In the lab, unstrained CdAs2 (tetragonal, I4122) shows a band gap of 1.0 eV.
Task: estimate the LDA result for CdAs<sub>2</sub> [I4<sub>1</sub>22, No. 98] (-1.6% isotropic strain within the (100) plane) (remark: doubtful: the gap is so narrow that the bands may be crossed or inverted).
Answer: calculated VBM–CBM gap 0.05 eV

Task: estimate the BEEF-vdW result for In2AsP [P4/mmm].
Answer: atomic volume 23.1 Å³ per atom

Q: What does LDA give for Ta<sub>8</sub>Ru<sub>3</sub>Cu [P4/mmm, No. 123]?
A: The density of states N(E) averaged over approximately E<sub>F</sub> ± 0.4 eV is 0.778 states/eV per atom.

Q: What does SG4 give for RbHgNO3Cl2 [P63/mmc] (remark: doubtful: it relaxed to a cell whose proportions differ from the given one's by over 8%)?
A: The calculated VBM–CBM gap is 2.95 eV.

Experimentally, unstrained ZnS (8-layer polytype, P63mc) has a volume of 19.71 Å³/atom (diffraction).
Q: What does r2SCAN give for ZnS [P3m1] (-2.4% biaxial strain in the (11-20) plane)?
A: The atomic volume is 19.0 Å³ per atom.

Task: estimate the r2SCAN result for Ba<sub>3</sub>SiF<sub>2</sub> [Immm, No. 71] (remark: doubtful).
Answer: unit-cell parameter c 12.30 Å

Task: estimate the mBEEF result for AcAuTeO<sub>6</sub> [P312, No. 149] (remark: doubtful: a missing or small moment may come from starting with too little spin, or none).
Answer: density of states N(E) averaged over approximately E<sub>F</sub> ± 0.2 eV 0.865 states/eV per atom

Q: What does MACE-MPA-0 (machine-learned potential) give for Hf<sub>2</sub>Al<sub>2</sub>C<sub>3</sub> [C2/m, No. 12]?
A: The atomic volume is 12.7 Å³ per atom.